According to our DFT code (r2SCAN), BP doped to 10^19 atoms/cm³ with beryllium and to 10^18.5 atoms/cm³ with nitrogen (grown at 975 °C, anion share 0.5) has a decimal logarithm of the hole number density per cubic centimetre of 18.78 and a chemical-potential supersaturation of 1.63 eV.
At the r2SCAN+rVV10 level, rhombohedral YOCl shows a cell volume per atom of 19.2 A^3/atom. When YOCl (P4/nmm) is measured, the volume is 16.75 Å³/atom (diffraction).
According to PBE barriers and bonds in kinetic Monte Carlo, Rh on Rh(100), at 750 K and 25 ML/s has a log₁₀ of the nucleation density in islands/cm² of 12.63 and a share of the seed surface remaining bare after 1 ML of growth of 8.18 %.
According to VASP and PySCF (embedded CASSCF), Rb$_2$SnF$_6$ doped with tetravalent manganese and held at 8 GPa has a ²E excitation energy of 2.646 eV, a Stokes shift energy of the ⁴T_2 level of 0.365 eV and an optical emission energy of 2.339 eV.
At the evGW0 from r2SCAN level, Li2ZnCl4 (Fd-3m) shows a minimum direct band gap (evGW0) of 7.80 eV.
According to HSE06+D3, Cs$_2$S (#164) has a ΔH$_f$ of -1.12 eV atom⁻¹. Measurements on Cs2S (Pnma) find a formation enthalpy of -343 kJ/mol.
According to r2SCAN+rVV10, Ga$_4$SbAs$_3$ (#31) has a net magnetization of 0.00 μ_B/atom.
At the DFT-r2SCAN level, NaLiSc$_2$O$_4$ (#166) shows a hole self-trapping energy of 0.48 eV and a hole polaron level depth (ε$_{pol}$ − E$_{VBM}$) of 1.51 eV.
At the r2SCAN+rVV10 level, NaPaO$_3$ (#62) shows a ΔH$_f$ of -3.33 eV atom⁻¹.
According to DFT-r2SCAN, the (1 1 0) face of Ca$_6$InAsO$_2$ (#225) has an E$_{surf}$ of 0.81 J m-2.
According to DFT-r2SCAN, NaCu$_3$TiSe$_4$ (#215) has a ΔH$_f$ of -0.80 eV atom⁻¹.
According to DFT-r2SCAN, AcAlSi (#12) has a cell volume per atom of 25.1 A^3/atom.
At the DFT-r2SCAN level, Ti2WB6 (C2/m) shows a cell volume per atom of 8.5 A^3/atom.
At the VASP (PBEsol) level, the ruthenium Σ7(21$\bar{3}$0) grain boundary co-doped with boron and tantalum shows a W$_{sep}$ of 5.88 J m-2, a grain boundary segregation energy of -1.71 eV per solute and an embrittling potency of the solute of -0.128 eV per solute.
At the DFT-HSE06 level, Re$_3$TeSe$_4$ (#2) shows a calculated E$_g$^dir of 0.54 eV.
According to DFT-PBE, the (10-11) surface of LaTh2 (P6/mmm) has a work function of 3.23 eV.
At the DFT-r2SCAN level, Ag$_2$BrCl (#166) shows an ε$_∞$ (r2SCAN) of 4.98.
According to r2SCAN+rVV10, K$_3$BiSe$_3$ (#198) has a net magnetization of 0.00 μ_B/atom.
According to DFT-r2SCAN, RbYCu$_2$Sb$_2$ (#164) has a mass density of 5.64 g/cc, an energy relative to competing phases of -1 meV per atom, a cohesive energy (E$_{coh}$) of 3.62 eV atom⁻¹ and a density of states at the Fermi level of 0.18 per eV per atom.
At the DFT-PBEsol level, rock-salt YTe (compare: structure) shows a GGA-PBEsol atomic volume of 28.09 A^3/atom and a PBEsol formation enthalpy ΔH$_f$ at 0 K of -1.378 eV atom⁻¹. In experiments on it, the volume is 28.30 Å³/atom (diffraction).
At the HSE06+D3 level, ZrNF (#129) shows a calculated band gap of 2.75 eV.
According to our DFT code (r2SCAN), a crystal of WSe$_2$ with niobium doping of 10^17.1 per cm³, thermally annealed at 425 °C following 1000 °C growth at anion share 0.3 under hydrogen at 10^−3.5 bar (remark: an upper limit) has a log10 of the number of compensating elementary charges per cm³ of 12.
According to DFT-r2SCAN, Rb$_2$Pt$_3$Tl$_4$Pb (#191) has a ΔH$_f$ of -0.19 eV atom⁻¹.
According to DFT-HSE06, cubic perovskite CsCaF$_3$ (#221) has a calculated E$_g$^dir of 9.35 eV.
At the DFT-r2SCAN level, UIn$_3$ (#139) shows a mass density of 9.38 g/cc, a cohesive energy (E$_{coh}$) of 3.33 eV atom⁻¹ and a density of states at the Fermi level of 0.594 per eV per atom.
At the HSE (33% exact exchange) defect and phase energies with PBEsol corrections in mass action level, Be-doped GaAs (10^17.4 cm⁻³) grown at 600 °C with an anion share of 0.5 shows a chemical-potential supersaturation of -0.752 eV.
At the r2SCAN+rVV10 level, the (1 1 0) face of Ca$_2$ZnN$_2$ (#139) shows an E$_{surf}$ of 0.83 J m-2.
At the optB86b-vdW level, AcCBr (#12) shows a ΔH$_f$ of -1.09 eV atom⁻¹.
According to HSE (25% exact exchange, 33% in cubic BN), Be-doped BAs (10^17 cm⁻³) grown at 900 °C with an anion share of 1 has an acceptor level measured from the valence-band edge of 0.0488 eV.
According to optB86b-vdW, ZrTeSe$_4$ (#36) has an exfoliation energy normalised by in-plane area of 19.1 meV Å⁻².
At the DFT-r2SCAN level, Ba$_4$Pd$_{11}$Cd$_2$H$_2$ (#12) shows a cell volume per atom of 19.8 A^3/atom.
At the DFT-HSE06 level, BaMg$_2$Bi$_2$ (#164) shows a calculated band gap of 1.07 eV.